Q: What does DFT-LDA give for LaPd2 (space group Fd-3m) (on the lattice of YbPd2)?
A: The density of states N(E) averaged over approximately E_F ± 0.2 eV is 0.554 states/eV per atom.

Task: estimate the SevenNet-l3i5 (machine-learned potential) result for Ni3MnTe2Se2 (space group No. 35).
Answer: volume per atom 20.3 Å³ per atom

Task: estimate the r2SCAN meta-GGA result for Hg3Zn2S2Te3 (space group Imm2) (remark: doubtful: the gap is so narrow that the bands may be crossed or inverted).
Answer: calculated VBM–CBM gap 0.10 eV

Task: estimate the evGW0@PBEsol result for carbon dioxide phase I (at 6 GPa).
Answer: calculated VBM–CBM gap 11.10 eV

Task: estimate the GGA-PBEsol result for ordered LiMg0.5Cd0.5As (space group No. 115).
Answer: mass per unit volume 4.198 g/cm³, avg. NN distance r_NN 2.674 Å, lattice parameter a 4.385 Å, c 6.181 Å and average distance from the As site to its 8 nearest neighbors 2.682 Å

Task: estimate the r2SCAN meta-GGA result for Tl2Ni3Se2 (space group No. 166).
Answer: optical reflectivity at a wavelength of 589 nm 42.74 %, refractive index n (λ = 589 nm) 3.123, absorption index k at 589 nm 2.195, refractive index n (λ = 193 nm) 1.572 and absorption index k at 193 nm 2.229

Q: What does LAK give for Pt2TiS2Se4 (space group No. 164) (remark: doubtful: it includes the strain energy of another functional's geometry)?
A: The E_f is -0.75 eV atom⁻¹.

Q: What does HSE06 hybrid DFT give for Zn2GeSiP4 (space group I-4)?
A: The calculated direct gap E_g,dir is 2.098 eV and the hole effective mass (harmonic mean over directions) is 0.315 mₑ.

Q: What does PBEsol+DMFT give for AgCo2Nb (space group No. 225)?
A: The calculated VBM–CBM gap is 0.00 eV.

Q: What does r2SCAN meta-GGA give for ZnCu2GeS3Te (space group No. 8)?
A: The calculated VBM–CBM gap is 0.44 eV.

Q: What does r2SCAN meta-GGA give for ordered SbGaS0.5Te2.5 (space group No. 8)?
A: The average distance from the Sb site to its 4 nearest neighbors is 2.943 Å.

Task: estimate the DFT-LDA result for Al5PtCo2Ag2 (space group No. 12).
Answer: density of states N(E) averaged over approximately E_F ± 0.2 eV 0.436 states/eV per atom

Q: What does DD-RSH-CAM give for Fe2MgSr3O9 (space group No. 164)?
A: The total magnetic moment per atom is 0.00 μB/atom.

Task: estimate the PET-OMat-S (machine-learned potential) result for Al5Ru3Ti (space group No. 44) (at 2.5 GPa).
Answer: volume per atom 16.7 Å³ per atom

Task: estimate the r2SCAN meta-GGA result for In4Al3P6Sb (space group R3m) (on the lattice of In4Ga3P6Sb).
Answer: B_0 72 GPa

Q: What does r2SCAN+D3(BJ) give for ordered In0.25Ga0.5Al0.25P (space group No. 82)?
A: The calculated direct gap E_g,dir is 2.028 eV.

Q: What does GGA-PBEsol give for Sr2Sc2O5 (space group P4/mmm) (-3% uniaxial strain along [100])?
A: The strain energy is 0.511 meV/atom and the applied uniaxial stress (σ > 0 for tension) is -0.480 GPa.

Q: What does MACE-MPA-0 (machine-learned potential) give for Co3Ni2 (space group P4/mmm)?
A: The second-order elastic constant C44 is 144.6 GPa, the ν_VRH is 0.281, the longitudinal acoustic velocity (polycrystalline average) is 6.455 km s⁻¹, the S-wave velocity of the polycrystalline material is 3.565 km s⁻¹ and the Debye temperature from elastic constants is 532.6 K.

Task: estimate the GGA-PBEsol result for VZrSi (space group No. 189).
Answer: total magnetic moment per atom 0.11 μB/atom

Q: What does HLE17 give for BiAu3Te4 (space group No. 12)?
A: The calculated VBM–CBM gap is 0.00 eV.

Task: estimate the r2SCAN meta-GGA result for Cu2CdGeTe4 (space group Ama2).
Answer: E_f -0.17 eV atom⁻¹

Task: estimate the GGA-PBEsol result for TiCoMnSi2 (space group No. 119).
Answer: mass per unit volume 5.601 g/cm³, avg. NN distance r_NN 2.364 Å, lattice parameter a 3.592 Å, c 10.02 Å and average distance from the Ti site to its 16 nearest neighbors 2.931 Å

Q: What does GGA-PBEsol give for RaPtCl6 (space group R-3m) (+1.5% biaxial strain in the (0001) plane)?
A: The energy at which optical absorption first reaches 10 per micrometre is 2.318 eV, the optical reflectivity at a wavelength of 589 nm is 23.16 %, the refractive index n (λ = 589 nm) is 2.838, the absorption index k at 589 nm is 0.212, the refractive index n (λ = 193 nm) is 1.865 and the absorption index k at 193 nm is 0.336.

Measurements on CoSi2 (Fm-3m) find a volume of 12.87 Å³/atom (diffraction).
Task: estimate the OFR2 result for CoSi2 (space group Pnnm).
Answer: volume per atom 13.1 Å³ per atom

Task: estimate the SevenNet-l3i5 (machine-learned potential) result for La3Mg4Lu (space group P4/mmm).
Answer: B_0 38 GPa

Q: What does GGA-PBEsol give for CsErSe2 (space group R-3m)?
A: The E_f is -1.65 eV atom⁻¹.

Experimentally, ZnTe (P63mc) has a band gap of 2.3 eV (nanostructure, micro-photoluminescence of single nanowires at room temperature). Experimentally, unstrained ZnTe (phase not stated) has a hole mass of 0.6 m_e (directional geometric average mass).
Q: What does HSE06 hybrid DFT give for wurtzite zinc telluride (space group No. 186) (+3% biaxial strain in the (11-20) plane, other dimensions held)?
A: The calculated direct gap E_g,dir is 1.757 eV, the hole effective mass (harmonic mean over directions) is 0.276 mₑ, the strain energy is 16.59 meV/atom and the avg. in-plane stress (+ = tension) is 2.986 GPa.

Q: What does HSEsol give for Ni2Pd2Hf3P4 (space group No. 6)?
A: The calculated VBM–CBM gap is 0.00 eV.

Q: What does r2SCAN meta-GGA give for Ru2VTi3Si4 (space group No. 38) (-1.5% uniaxial strain along [010])?
A: The lattice parameter a is 3.852 Å, the b lattice parameter is 8.608 Å, the c is 8.599 Å, the mass per unit volume is 5.929 g/cm³, the avg. NN distance r_NN is 2.432 Å and the shortest bond length from V to its first coordination sphere is 2.535 Å.

Task: estimate the HISS result for a sheet of USbAsO6 (+1% biaxial strain in its plane) (remark: doubtful).
Answer: EA 2.74 eV

Q: What does BEEF-vdW give for PtSnSSe3 (space group No. 6)?
A: The B_0 is 20 GPa.

Q: What does HSE06+D3(BJ) give for AgS2TaO7 (space group Cmcm) (-0.8% biaxial strain in the (100) plane)?
A: The calculated VBM–CBM gap is 3.56 eV.